First-principles data

Compound; Symmetry; Case; lab value; Theory; Remark; Result
Tl2Te5; Cmc21; -; -; rev-vdW-DF2; -; average volume per atom 35.1 Å3/atom
Pd2CuGa; P4/mmm; -; -; DFT (LDA); -; "electronic DOS in a window of about ±0.2 eV centered on the Fermi energy 0.187 states/eV per atom; mean magnitude of the group velocity on the Fermi surface 6.092 10⁵ m/s"
HfSe2; Pnma; -; HfSe2 (CdI2 type, P-3m1): band gap = 1.13 eV (indirect, optical absorption); r2SCANh; -; calculated E_g 0.98 eV
hexagonal Sc-Cu-Al compound ScCu₂Al₃; P6/mmm, No. 191; -; -; PET-OMat-S (machine-learned potential); -; average volume per atom 15.9 Å3/atom
trigonal H₂Cd₂O₃; P3̄m1, No. 164; -; -; DFT (LDA); -; "G_VRH 15.07 GPa; VRH Young's modulus 42.46 GPa; stiffness matrix element C11 140.8 GPa; stiffness matrix element C12 69.96 GPa; stiffness matrix element C13 41.04 GPa"
rhombohedral iridium aluminum fluoride (IrAlF₆); R3̄, No. 148; -; -; PET-OMat-S (machine-learned potential); -; wavenumber of the lowest-lying optical phonon at the Brillouin zone centre (negative if imaginary) 145.6 cm-1
CSe2; P42/mnm; -; -; HSE06+D3; -; calculated E_g 3.26 eV
tetragonal Hf-Ti-In-Al compound HfTiIn₄Al₆; I4̄2m, No. 121; -; -; DFT-HSE06; -; calculated E_g 0.00 eV
Mn3Al2B2; Cmmm; no spin; -; DFT-PBEsol; -; average volume per atom 9.7 Å3/atom
monoclinic Bi₂InS₄Cl; C2/m, No. 12; -; -; optB88-vdW; doubtful; m_h* (harmonic average over directions) 0.604 m_0
monoclinic Si₃C₂Ge; Cm, No. 8; +0.75% biaxial strain in the (001) plane; -; DFT (LDA); -; calculated E_g 0.00 eV
trigonal Fe-Al-Ga compound Fe₃Al₂Ga; P3̄m1, No. 164; -; -; DFT (LDA); without LO-TO splitting; highest Γ-point phonon frequency 382 cm-1
SnReS2Se2; Pm; at 4 GPa; -; rVV10; -; average volume per atom 20.9 Å3/atom
monoclinic strontium lanthanum tantalum oxide (Sr₂LaTaO₆); C2/m, No. 12; -3% biaxial strain in the (001) plane, other dimensions held; -; DFT-r2SCAN; -; calculated E_g 4.12 eV
orthorhombic Ni-Pd-Au-Al compound NiPd₃Au₃Al; Ama2, No. 40; -; -; DFT-r2SCAN; -; formation energy per atom -0.30 eV atom⁻¹
monoclinic Ba₂GeF₈; C2/m, No. 12; -; -; DFT-HSE06; -; calculated direct band gap 7.449 eV
monoclinic potassium iron selenide (KFeSe₂); C2/c, No. 15; +1.5% biaxial strain in the (001) plane, other dimensions held; unstrained KFeSe2 (C2/c): ordered moment = 3 μB (powder, for Fe, neutron diffraction); AM05; -; maximum atom-resolved spin moment 2.990 μB
hexagonal Ba₂TlPCl₂; P6̄m2, No. 187; -2.25% uniaxial strain along [1-100], other dimensions held; -; PBE0@PBE; -; calculated E_g 2.03 eV
hexagonal Au-Pb-Ga compound Au₂PbGa₂; P6₃/mmc, No. 194; -; -; DFT-PBEsol; -; bulk modulus B 80 GPa
trigonal BaPtTeS₆; P3̄1c, No. 163; -; -; DFT-PBEsol; -; average volume per atom 25.9 Å3/atom
trigonal TiMo₃S₆Te₂; P3m1, No. 156; -; -; HSE06+D3(BJ); -; electronic DOS in a window of about ±0.4 eV centered on the Fermi energy 0.136 states/eV per atom
orthorhombic Ta-V-Ni compound Ta₃V₂Ni; Cmmm, No. 65; -; -; DFT-r2SCAN; -; electronic DOS in a window of about ±0.2 eV centered on the Fermi energy 1.090 states/eV per atom
CaLaNi2Si4; Amm2; -; -; HSE12; -; average volume per atom 17.2 Å3/atom
rhombohedral Cd₆ZnS₂Se₅; R3m, No. 160; -2.4% biaxial strain in the (0001) plane; -; DFT-r2SCAN; -; average volume per atom 26.2 Å3/atom
tetragonal Ge₉Sn; I4̄, No. 82; -1.6% biaxial strain in the (001) plane; -; DFT-r2SCAN; -; lattice strain Δd/d_0 of the (001) planes 1.125 %
titanium chloride (TiCl₃); -; two-dimensional crystal, +4% uniaxial strain along a shortest lattice vector; -; DFT-r2SCAN; -; "mean nearest-neighbour distance 2.414 Å; thickness between the outermost atoms 2.784 Å; d_min(Ti–first shell) 2.408 Å; longest center-to-vertex distance in the Ti coordination polyhedron 2.458 Å; in-plane lateral strain -0.593 %"
tetragonal Na₂TcFCl₅; I4mm, No. 107; -; -; TASK; -; electronic DOS in a window of about ±0.2 eV centered on the Fermi energy 1.005 states/eV per atom
HfTiVSe6; Cm; +3% uniaxial strain along [010]; -; BEEF-vdW; -; average volume per atom 25.1 Å3/atom
triclinic C₆H₈O₄; P1, No. 1; +3.6% biaxial strain in the (010) plane; -; rVV10; doubtful; m_h* (harmonic average over directions) 4.559 m_0
tetragonal Na₅HCl₄; I4/mmm, No. 139; -; -; DFT-r2SCAN; -; m_h* (harmonic average over directions) 3.026 m_0
monoclinic magnesium manganese chloride (MgMnCl₄); P2/m, No. 10; -; -; rev-vdW-DF2; -; "G_VRH 12.97 GPa; VRH Young's modulus 33.01 GPa; maximum atom-resolved spin moment 4.424 μB; Poisson's ratio (Hill) 0.272"
orthorhombic titanium platinum nickel silicide (Ti₃Pt₂NiSi₃); Imm2, No. 44; -; -; DFT-HSE06; -; calculated E_g 1.28 eV